Calculated properties

When tetragonal In4CuNi (space group I422) is calculated with WC (remark: doubtful: the k-mesh, or the interpolation on it, may be too coarse), the density of states within about 0.2 eV of the Fermi energy is 0.439 states/eV per atom.
When rhombohedral CoNaAsO4 (space group R-3) is calculated with PBE+U, the formation enthalpy is -1.78 eV/atom.
When hexagonal V2CaBaO6 (space group P-6m2) is calculated with DFT (PBE), the magnetic moment per atom is 0.05 μ_B/atom.
When orthorhombic FeSe (space group Cmme) is calculated with rev-vdW-DF2, the magnetic moment per atom is 0.00 μ_B/atom.
When trigonal AlGaInP3 (space group P3m1) is calculated with DFT (PBE) (remark: doubtful), the static dielectric constant is 12.7.
When B1 ScN (uniaxially strained by +2.4% along [110], zero transverse strain) is calculated with SCAN, the calculated minimum direct energy gap is 1.231 eV. In experiments on unstrained ScN (rock-salt, Fm-3m), the smallest direct gap is 2.1 eV.
We ran hybrid DFT (HSE06) on trigonal Ge2SbGaSe5 (space group P3m1) and found that its calculated energy band gap is 0.42 eV.
When tetragonal Al2Fe6C (space group P4/mmm) is calculated with MACE-MPA-0 (machine-learned potential), the C44 is 138.1 GPa, the Poisson's ratio ν_H in the Hill approximation is 0.299, the longitudinal acoustic velocity (polycrystalline average) is 6.938 km s⁻¹, the shear sound speed (polycrystalline) is 3.713 km s⁻¹ and the Debye temperature Θ_D from the average sound velocity is 555.4 K.
When L12 NiFe3 (with the lattice vectors of Fe3Ga) is calculated with WC, the magnetic moment per atom is 2.09 μ_B/atom.
We ran DFT (PBEsol) on HfTaNbC3 (space group P3m1) and found that its formation enthalpy is -0.80 eV/atom.
When orthorhombic Nb2Ti2CN3 (space group Pmmm) (uniaxial strain ε = +0.5% along [010]) is calculated with optB88-vdW, the density of states within about 0.2 eV of the Fermi energy is 0.406 states/eV per atom.
We ran DFT (PBE) on a sheet of SnCdS2 (remark: doubtful) and found that its ionisation energy is 5.65 eV.
When tetragonal TaYO4 (space group I4_1/a) is calculated with r2SCAN+rVV10, the calculated energy band gap is 4.83 eV. Measurements on TaYO4 (P2/c) find an optical gap of 5.1 eV (at an unstated temperature, from absorption and luminescence, on a powder).
When tetragonal MoHfN2F2 (space group P-4m2) is calculated with rVV10, the largest local magnetic moment (spin contribution) is 1.783 Bohr magnetons.
When InGa3AlP5 (space group R3m) (+2.25% biaxial strain in the (0001) plane) is calculated with DFT (PBEsol) (remark: doubtful), the mean high-frequency relative permittivity is 10.56 and the orientationally averaged refractive index in the long-wavelength limit is 3.250.
When monoclinic Cd2Zn3MgO6 (space group Cm) ((100) biaxial strain, ε = -1%) is calculated with PW91, the calculated energy band gap is 0.67 eV.
When tetragonal NiFeMn (space group I4mm) is calculated with DFT (PBEsol) (remark: doubtful: the cells may be in different spin or electronic states, so their differences needn't come from the stated change), the magnetic moment per atom is 0.19 μ_B/atom.
When orthorhombic Na2KCl3 (space group Immm) (uniaxial strain ε = +1% along [100]) is calculated with DFT (LDA), the volume is 23.2 Å³ per atom.
When tetragonal Al2InSc3N6 (space group P4mm) ((001) biaxial strain, ε = -0.8%) is calculated with DFT (PBE), the minimum optical phonon frequency ω_min at the Γ point (imaginary modes negative) is 41.51 1/cm.
When rutile-type NiF2 is calculated with PBEsol+U, the m_e* is 2.01 m0.
When trigonal TaZrN2 (space group P-3m1) is calculated with DFT (PBEsol), the volume is 11.4 Å³ per atom.
When cubic Ga3Er (space group Pm-3m) (pressure: 5 GPa) is calculated with DFT (PBEsol), the unit cell dimension a is 4.079 Å, the ρ_calc is 9.210 g/cm^3, the avg. NN distance r_NN is 2.884 Å, the minimum distance from Ga to its nearest neighbors is 2.884 Å, the distance from gallium to the furthest atom in its first coordination sphere is 2.884 Å and the volume strain ε_V is -5.985 %. In experiments on Ga3Er (Pm-3m) at ambient pressure, a = 4.211 Å (diffraction).
When SrBVO5 (space group P3121) is calculated with DFT (r2SCAN), the largest local magnetic moment (spin contribution) is 0.000 Bohr magnetons.
When tetragonal NiNbSi (space group P4_222) is calculated with DFT (PBEsol) (remark: doubtful: it includes the strain energy of another functional's geometry), the energy per atom referenced to the F-43m atomic arrangement is 313.9 meV per atom.
When TaNb3P4 (space group Pm) (+1% uniaxial strain along [001], other dimensions held) is calculated with DFT (PBE), the avg. NN distance r_NN is 2.456 Å, the minimum distance from Ta to its nearest neighbors is 2.406 Å and the distance from tantalum to the furthest atom in its first coordination sphere is 2.654 Å.
We ran DFT (LDA) on hexagonal TaMoS4 (space group P-6m2) (remark: without LO-TO splitting) and found that its top zone-centre optical mode is 454 1/cm.
When orthorhombic VTiSi4 (space group Amm2) is calculated with PET-MAD-S 1.6 (machine-learned potential), the compression modulus is 141 GPa.
We ran PET-MAD-S 1.6 (machine-learned potential) on rhombohedral PdPtLi4F12 (space group R-3m) (remark: without LO-TO splitting) and found that its top zone-centre optical mode is 670 1/cm.
When cubic ZrSnPb2O6 (space group Fm-3m) is calculated with DFT (PBE), the minimum optical phonon frequency ω_min at the Γ point (imaginary modes negative) is -160.3 1/cm.
When WC-type WN (pressure: 8 GPa) is calculated with PET-MAD-S 1.6 (machine-learned potential), the minimum optical phonon frequency ω_min at the Γ point (imaginary modes negative) is 430.8 1/cm.
When In3GaAl2N6 (space group P3m1) (-1% uniaxial strain along [0001]) is calculated with HSE06@PBE, the calculated minimum direct energy gap is 1.285 eV.
We ran DFT (PBE) on monoclinic AlGa3B2N6 (space group Cm) (remark: doubtful: it includes the strain energy of another functional's geometry) and found that its formation enthalpy is -0.47 eV/atom.